Simulation summary

| Crystal | Space group | Case | experiment | Method | Remark | Result |
|---|---|---|---|---|---|---|
| hexagonal InAlO3 | P6_3/mmc, No. 194 | at 1.5 gigapascals | - | PET-OMat-S (machine-learned potential) | - | volume 11 Å³/atom |
| tetragonal Ba2HfPbO6 | P4/mmm, No. 123 | +2.4% [001] uniaxial strain | - | DFT-PBE | - | theoretical band gap 0.0 eV |
| cubic CuGa4 | Im-3m, No. 229 | - | - | DFT-PBEsol | - | volume 18 Å³/atom |
| monoclinic Ga2AlN3 | Cm, No. 8 | - | - | DFT-PBE | - | volume 11 Å³/atom |
| B3PAs2 | Imm2 | - | - | DFT-r2SCAN | without LO-TO splitting | top optical phonon 780 cm-1 |
| monoclinic SnCl4 | P2/c, No. 13 | - | - | DFT (LDA) | doubtful | hole mass (harmonic mean over directions) 2.078 m_e |
| cubic LiIrAl2 | Fm-3m, No. 225 | - | volume 13.54 Å³/atom (diffraction) | DFT-PBE | - | volume 14 Å³/atom |
| B2 TaRu | - | - | - | DFT-PBEsol | - | theoretical band gap 0.0 eV |
| tetragonal SnGe | I-4m2, No. 119 | +1% [110] uniaxial strain | - | GFN1-xTB (tight binding) | - | energy relative to the unstrained cell 0.764 meV/atom; uniaxial stress, positive in tension 1.161 GPa |
| orthorhombic WMo3Se8 | Pmm2, No. 25 | +1.5% [100] uniaxial strain | - | HSE06@PBE | - | theoretical smallest direct gap 1.563 eV |
| monoclinic KLaC2O6 | Cm, No. 8 | (001) in-plane biaxial strain of +1.5% | - | DFT-PBEsol | - | lattice constant a 6.462 Å; lattice constant b 5.258 Å; lattice constant c 8.241 Å; density 3.644 g/cm³; mean distance to the nearest neighbour 1.543 Å; shortest distance from C to its first shell of neighbours 1.250 Å |
| tetragonal YCu4Al8 | I4/mmm, No. 139 | +2% biaxial (100) strain at constant perpendicular cell length | - | SevenNet-l3i5 (machine-learned potential) | - | energy relative to the unstrained cell 8.584 meV/atom; mean in-plane stress, positive in tension 4.292 GPa |
| rhombohedral ScLuO3 | R-3c, No. 167 | - | - | MACE-MPA-0 (machine-learned potential) | - | elastic constant C44 59.17 GPa |
| rhombohedral ScInN2 | R-3m, No. 166 | (0001) in-plane biaxial strain of -0.5% | - | DFT-PBE | without LO-TO splitting | top optical phonon 600 cm-1 |
| hexagonal CoSe | P6_3/mmc, No. 194 | - | - | rSCAN | - | density of states within about 0.2 eV of the Fermi level 0.800 states/eV per atom; mean Fermi velocity 3.446 10⁵ m/s |
| monoclinic NbMoN2 | Cm, No. 8 | - | - | PET-MAD-S 1.6 (machine-learned potential) | - | bulk modulus 288 GPa |
| CaHCl | - | atomically thin sheet | - | DFT-PBEsol | - | theoretical smallest direct gap 3.757 eV |
| HgIn | R-3m | - | - | DFT-PBEsol | - | resistivity times mean free path, ρλ (in the basal plane) 8.469 10⁻¹⁶ Ω m²; resistivity times mean free path, ρλ (along c) 7.938 10⁻¹⁶ Ω m² |
| orthorhombic NaGe2N3 | Cmc2_1, No. 36 | -2.25% [010] uniaxial strain, lateral dimensions fixed | - | MACE-MPA-0 (machine-learned potential) | - | energy relative to the unstrained cell 4.526 meV/atom; uniaxial stress, positive in tension -5.324 GPa |
| tetragonal SrTiO3 | P4mm, No. 99 | - | - | r2SCAN+D3(BJ)-ATM | doubtful | lowest optical phonon at the zone centre (negative if imaginary) -27.62 cm⁻¹ |
| Sc5C3N | P63mc | - | - | PET-OMat-S (machine-learned potential) | - | shear modulus (Hill average) 42.13 GPa; Young's modulus (Hill average) 112.9 GPa; elastic constant C11 168.6 GPa; elastic constant C12 112.0 GPa; elastic constant C13 83.16 GPa; elastic constant C33 167.5 GPa |
| trigonal WSSe | P-3m1, No. 164 | +2.4% [1-100] uniaxial strain | - | optB88-vdW | - | volume 20 Å³/atom |
| hexagonal WMo3S8 | P-6m2, No. 187 | - | - | rev-vdW-DF2 | - | lattice constant a 3.168 Å; lattice constant c 24.71 Å; density 5.629 g/cm³; mean distance to the nearest neighbour 2.411 Å |
| orthorhombic HfF2I2 | Cmmm, No. 65 | +0.8% [100] uniaxial strain | - | PBE+D3(BJ) | - | energy relative to the unstrained cell 0.719 meV/atom; uniaxial stress, positive in tension 1.058 GPa |